Computed values

1. Hg₂ZnAu₆Pt₃ in Cmm2, +2% equibiaxial strain in (100), other strain components zero: PET-OMat-S (machine-learned potential) energy relative to the unstrained cell 10.47 meV/atom, mean in-plane stress, positive in tension 4.449 GPa
2. Mn₃V in Pm-3m: GW (G0W0 from PBE) calculated band gap 0.00 eV
3. SnMnIn in P4/nmm: HSE12s magnetic moment 1.43 μB per atom
4. CrCo3 in Pm-3m, on the lattice of CrPd3: PBEsol magnetic moment 0.99 μB per atom
5. TiFeCoSi in F-43m, on the lattice of CrFeCoSi: BLYP calculated band gap 0.00 eV
6. ordered Fe₃Sn₀.₅Ge₀.₅ in P4/mmm, at the lattice parameters of Fe₆GaGe: HISS density of states within about 0.2 eV of the Fermi level 0.281 states/eV per atom, spin polarisation near the Fermi level -27.36 %, largest spin moment on one atom 3.221 μB
7. Mo₃WSe₄Te₄ in P3m1, [1-100]–[11-20] shear strain: +1.12%: r2SCAN+D3(BJ) energy relative to the unstrained cell 0.557 meV/atom, shear stress 0.698 GPa
8. BiPd₄Pt in C2/m: HSE06 volume 16.3 Å³ per atom
9. PtMoHf₂ in P4/mmm: PBEsol formation energy -0.63 eV per atom
10. CoIrSrSi₂ in I-4m2: PET-OMat-S (machine-learned potential) formation energy -0.69 eV per atom
11. ZnPtLa in P6₃/mmc: HSE06 (remark: without LO-TO splitting) highest zone-center phonon 189 cm⁻¹
12. Hf₃SrBaS₈ in Cm: vdW-DF-cx calculated smallest direct gap 1.778 eV
13. GeInF₅ in C2/c, at the lattice parameters of GeBiF₅: vdW-DF3-opt1 calculated band gap 3.00 eV
14. Na₂KCsTe₂ in P4mm, (110) plane strained biaxially by +2.4%: PBEsol volume 38.1 Å³ per atom
15. V₂MgCl₆ in C2/m: HISS (remark: not the ground state) magnetic moment 0.67 μB per atom
16. defect chalcopyrite CdAl2Te4 in I-4: DD-RSH-CAM calculated smallest direct gap 2.702 eV
17. Al₃In₃Sb₂As₄ in P3m1, -3% equibiaxial strain in (11-20), other strain components zero: r2SCAN (remark: without LO-TO splitting) highest zone-center phonon 395 cm⁻¹
18. monoclinic InSe in C2/m, +3.38% shear strain between [010] and [100]: r2SCAN50 calculated smallest direct gap 4.086 eV; vs experimental value: unstrained InSe (hexagonal layered): smallest direct gap = 1.4 eV
19. PtRh₃ in I4/mmm: PBEsol density of states within about 0.2 eV of the Fermi level 1.456 states/eV per atom, mean Fermi velocity 4.114 10⁵ m/s, Drude plasma energy (mean over directions) 8.964 eV, Drude plasma energy (in the basal plane) 9.141 eV, Drude plasma energy (along c) 8.599 eV, resistivity times mean free path, ρλ (mean over directions) 3.531 10⁻¹⁶ Ω m²
20. InIr₂Zr in P4/mmm: HSE06 bulk modulus 215 GPa
21. TlNi₆Ta in P4/mmm: r2SCAN+rVV10 formation energy -0.10 eV per atom
22. In4PTe3 in Pm-3m: TM (remark: doubtful: the cell and its end members may not have kept one structure) energy of mixing from InTe and InP in the Fm-3m structure 83.59 meV/atom
23. CuBa₄ in Pm-3m: PBEsol bulk modulus 13 GPa
24. Au₆PdZn in I4/mmm: HSE06 calculated band gap 0.00 eV
25. AlScBi₂O₆ in R-3: PBEsol static dielectric constant 64.9
26. AuAgLaSi₂ in F222: LDA (remark: doubtful: it includes the strain energy of another functional's geometry) energy of mixing from LaAg2Si2 and LaAu2Si2 in the I4/mmm structure -14.41 meV/atom
27. B1 tantalum monocarbide, under uniaxial strain of +1.5% in the [110] direction: r2SCAN+SOC volume 11.2 Å³ per atom; vs experimental value: unstrained TaC (Fm-3m): volume = 11.04 Å³/atom (diffraction)
28. LuBaO₆Br in P312: HSE06 calculated smallest direct gap 2.938 eV
29. Hg₄PbSe₄Te in I-4m2: r2SCAN density 7.391 g/cm³, mean distance to the nearest neighbour 2.733 Å, lattice constant a 4.508 Å, lattice constant c 32.13 Å, mean distance from the Pb site to its 4 nearest neighbours 2.949 Å
30. In₂La₄CaSrN₂ in I4/mmm: BLYP formation energy -0.93 eV per atom
31. AlGaInBAsN₃ in P1: PET-MAD-S 1.6 (machine-learned potential) volume 12.6 Å³ per atom
32. Al₃CoPt₂ in P4/mmm, +1.5% strain along the [110] axis, no transverse cell relaxation: PBEsol (remark: without LO-TO splitting) highest zone-center phonon 340 cm⁻¹